Computed values

- NiSe (nickel(II) selenide) (P4/nmm): r2SCAN meta-GGA cell volume per atom 18.5 Å^3/atom; vs measured: NiSe (P63/mmc): volume = 15.51 Å³/atom (diffraction)
- ordered Mn2Br3.5Cl1.5 (Cm): r²SCAN+rVV10 cell volume per atom 25.7 Å^3/atom
- ErPdSb (P63mc): r²SCAN+rVV10 (remark: 4f moments left out) net magnetization 0.00 Bohr magnetons per atom
- KFeP (P4/nmm): r2SCAN meta-GGA largest atomic magnetic moment 2.63 μ_B, energy advantage of parallel spin alignment over the best alternative arrangement -241 meV per magnetic atom
- ilmenite-type lithium tantalate: r2SCAN meta-GGA density 7.01 g/cm3, energy relative to competing phases 53 meV/atom, cohesive energy E_c 6.50 eV atom⁻¹; vs measured: LiTaO3 (R3c): density = 7.5 g/cm³ (single crystal)
- Ag2CdSiPo4 (I-4): r²SCAN+rVV10 theoretical E_gap 0.00 eV
- Ca2FeCrO5 (Ima2): r²SCAN+U largest atomic magnetic moment 3.69 μ_B, magnetization 0.00 T, energy advantage of parallel spin alignment over the best alternative arrangement -125 meV per magnetic atom
- Hg3CoO2F6 (R-3m): r²SCAN+rVV10 cell volume per atom 13.4 Å^3/atom
- Y2Fe8Co9 (R-3m): r2SCAN meta-GGA cell volume per atom 13.2 Å^3/atom
- Ni5Al3 (R-3m): r2SCAN meta-GGA ΔH_f -0.52 eV atom⁻¹
- AgHgCl4 (P21/c): r²SCAN+rVV10 ΔH_f -0.68 eV atom⁻¹
- SmMnCoSi2 (I-4m2): r2SCAN meta-GGA (remark: 4f moments left out) largest atomic magnetic moment 3.06 μ_B, magnetization 0.00 T, abs((N_↑ − N_↓)/(N_↑ + N_↓)) at E_F 0.0 %, energy advantage of parallel spin alignment over the best alternative arrangement -19 meV per magnetic atom
- Mn2Fe6O11 (P1): r²SCAN+rVV10 largest atomic magnetic moment 3.71 μ_B, magnetization 0.00 T, energy advantage of parallel spin alignment over the best alternative arrangement -248 meV per magnetic atom
- Pb2CuGe2O7 (C2/c): r2SCAN meta-GGA cell volume per atom 15.9 Å^3/atom
- tetragonal silver mercury iodide: DFT (PBE) net magnetization 0.00 Bohr magnetons per atom
- Ti2BS (R-3m): r2SCAN meta-GGA net magnetization 0.00 Bohr magnetons per atom